Ga3PSb2 in Imm2 by r²SCAN => theoretical bandgap 0.49 eV
Cd2CuGeO4 in Cm by r²SCAN => theoretical bandgap 0.00 eV
TaNbO5 in P2_1/m, +1.2% uniaxial deformation along [010] by PBE0@PBE => theoretical bandgap 4.28 eV
nickel monoaluminide (NiAl) in C2/m by r²SCAN => theoretical bandgap 0.00 eV [lab value: NiAl (CsCl structure, Pm-3m): band gap = 0 eV (metallic, no gap)]
Cu3PS2Se2 in C2, [100]–[010] shear strain: +6.75% by HSE06+D4 => theoretical bandgap 1.23 eV
ordered GaP0.5As0.5 in Cm, -1.6% uniaxial deformation along [001] by PBEsol+D3(BJ)+SOC => theoretical bandgap 0.85 eV [lab value: unstrained GaP0.5As0.5 (alloy, F-43m): band gap = 2.05 eV]
2H-tungsten(IV) telluride, -1.5% isotropic strain within the (0001) plane by vdW-DF2 => theoretical bandgap 0.86 eV [lab value: WTe2 (Pmn21): band gap = 0.07 eV (nanostructure, 1 layer, micro-focus laser ARPES at 30-40 K)]
TiPb2O6 in C222 by HSE => theoretical bandgap 2.91 eV
ordered Ba0.5Sr0.5Hf0.5Ti0.5O3 in P4/nmm, -2.25% isotropic strain within the (001) plane by HSE => theoretical bandgap 3.36 eV
LaYO3 in P3m1, -0.75% uniaxial strain along [0001] by GGA-PBEsol => theoretical bandgap 3.99 eV
ordered Ta0.5Nb0.5MoAl6 in Pmmm by revTPSS => theoretical bandgap 0.00 eV
β1-NiZn, biaxially strained by -2.4% in the (001) plane, cell otherwise fixed by GGA-PBEsol => theoretical bandgap 0.00 eV